First-principles data

Task: estimate the PBE result for neutral interstitial oxygen (O(i)) in K2NiF4-type Sr2MnO4 (28-atom simulation cell).
Answer: computed largest energy gap near the Fermi level 0.426 eV and computed electronic gap between occupied and empty levels 0.426 eV

Q: What does PBE give for antiperovskite Sr3PbO (Pm-3m)?
A: The formation energy is -1.45 eV/atom.

Q: What does PBEsol give for ruthenium at the rhenium position (RuRe) in B20 ReSi (on 1 of 16 sublattice sites)?
A: The ΔE_sub is -0.65 eV.

Task: estimate the PBE result for a (11-20)-oriented surface of strontium titanium nickel antimonide (SrTiNi2Sb2) (R3m) (4.3 Å thick film).
Answer: surface energy 0.97 J/m^2

Q: What does PBEsol give for a (111)-oriented surface of Al3Ag intermetallic (Pm-3m) (11.6 Å thick film)?
A: The average nearest-neighbour interatomic distance is 2.836 angstrom, the film thickness (nucleus to nucleus) is 9.474 angstrom and the minimum atomic pair distance r_min is 2.822 angstrom.

Task: estimate the PBEsol result for chalcopyrite MgSiAs2.
Answer: highest Gamma-point phonon wavenumber of the calculated cell 389.2 1/cm

Task: estimate the PBE result for Al6As5P (P31m) (remark: doubtful).
Answer: electron effective mass 0.20 m_0

Q: What does PBEsol give for NaCl-type LiI?
A: The volume is 25.9 Å3/atom.
In experiments on it, the volume is 27.00 Å³/atom (diffraction).

Q: What does LDA give for a (0001)-oriented surface of ordered Si0.5Ge0.5 (R-3m) (slab thickness 19.2 Å, H-passivated)?
A: The ionization energy is 4.62 eV.

Task: estimate the PBEsol result for CsIO3 (R3m).
Answer: computed largest energy gap near the Fermi level 2.763 eV and computed electronic gap between occupied and empty levels 2.763 eV
When it is measured, the band gap is 4.2 eV (powder).

Q: What does PET-OMat-S (machine-learned potential) give for cobalt nickel ruthenium silicide (CoNi2RuSi8) (P4/mmm)?
A: The formation energy is -0.39 eV/atom.

Q: What does LDA give for zinc cadmium sulfide (ZnCd5S6) (P31m)?
A: The mixing enthalpy with respect to P63mc ZnS and P63mc CdS is 5.617 meV/atom.

Task: estimate the PBE result for a (100)-oriented surface of manganese aluminum antimonide (Mn2AlSb) (P21) (9.9 Å thick film).
Answer: surface energy 0.84 J/m^2

Q: What does AM05 give for a neutral missing oxygen atom (VO) (site 4 of 6) in barium strontium titanium oxide (Ba2SrTi3O9) (P4mm) (30-atom simulation cell)?
A: The total magnetic moment per cell is 0.062 μ_B and the highest spin moment of any atom is 0.010 μ_B.

Q: What does PBEsol give for the (100) surface of ZrCuSiAs (P4/nmm) (3.6 Å film)?
A: The average nearest-neighbour interatomic distance is 2.453 angstrom, the film thickness (nucleus to nucleus) is 2.914 angstrom and the minimum atomic pair distance r_min is 2.348 angstrom.

Q: What does PBE+D3(BJ) give for a free-standing 2D crystal of V2CO2 (I-4m2) (2-layer-thick film)?
A: The cleavage energy is 0.47 J/m^2.

Q: What does r²SCAN give for barium at the lanthanum position (BaLa) in potassium lanthanum titanium oxide (KLaTi2O6) (P4/mmm) (on 1 of 4 sublattice sites)?
A: The unit-cell edge length a is 3.921 angstrom, the c is 7.862 angstrom, the mean dopant–neighbour distance over the 12 closest atoms is 2.778 angstrom and the atomic volume change ΔΩ/Ω0 is 1.081 %.

Q: What does PBE+D3(BJ) give for a free-standing 2D crystal of SnSSe (P3m1) (1L nanosheet)?
A: The cleavage energy is 0.34 J/m^2.

Task: estimate the r2SCAN+D3(BJ)-ATM result for germanium at the gallium position (GeGa) (site 2 of 5) in ordered Ga0.625Al0.375N (P3m1) (on 1 of 15 sublattice sites) (remark: doubtful).
Answer: ΔE_sub 2.90 eV

Task: estimate the PBE result for W3MoSe5STe2 (Pm) (remark: doubtful: it includes the strain energy of another functional's geometry).
Answer: formation energy -0.47 eV/atom

Task: estimate the SCAN result for TaNbC2 (P4/mmm).
Answer: density of states within about 0.4 eV of the Fermi energy 0.325 states/eV per atom

Task: estimate the r²SCAN result for a (11-20)-oriented surface of palladium platinum fluoride (PdPtF6) (R-3) (10.5 Å thick film).
Answer: electron affinity (EA) 8.18 eV

Q: What does HSE06@PBE give for a free-standing 2D crystal of ordered In0.5Ga0.5S (remark: doubtful)?
A: The electron affinity (EA) is 3.75 eV.

Task: estimate the PET-MAD-S 1.6 (machine-learned potential) result for ZrTiSiGe (P21/m).
Answer: minimum optical phonon frequency ω_min at the Γ point (imaginary modes negative) 119.2 1/cm

Task: estimate the PBEsol+D3(BJ) result for the (11-20) surface of BaSrCuO2Br (R3m) (8.2 Å film).
Answer: computed lowest direct band-gap energy E_dir 1.586 eV

Q: What does PBEsol give for SnGeSi2C4 (Pm)?
A: The unit-cell edge length a is 5.626 angstrom, the b is 3.242 angstrom and the c is 5.633 angstrom.

Task: estimate the PBE+D3(BJ) result for a free-standing 2D crystal of CaH2O2 (P-3m1) (4-layer-thick film).
Answer: ionization energy 4.80 eV

Q: What does r²SCAN give for Ag9Ga2Sn intermetallic (P-3m1)?
A: The formation energy is 0.04 eV/atom.

Task: estimate the PBE+D3(BJ) result for a (100)-oriented surface of Sb2POCl (P4/nmm) (5.8 Å thick film) (remark: doubtful: it includes the strain energy of another functional's geometry).
Answer: surface energy 0.72 J/m^2

Task: estimate the PBE0@PBE result for Li3SbTe4 (P-43m) (remark: doubtful).
Answer: computed largest energy gap near the Fermi level 2.263 eV

Q: What does PBEsol give for a (110)-oriented surface of rock-salt LaTe (6.8 Å thick film)?
A: The surface energy is 0.79 J/m^2.

Task: estimate the PBE result for a free-standing 2D crystal of tungsten sulfide (WS2) (P63/mmc) (2-layer-thick film).
Answer: electron affinity (EA) 3.73 eV
Experiment gives WS2 (R3m) an electron affinity of 3.62 eV (film, 1 layer, inverse photoemission with UPS).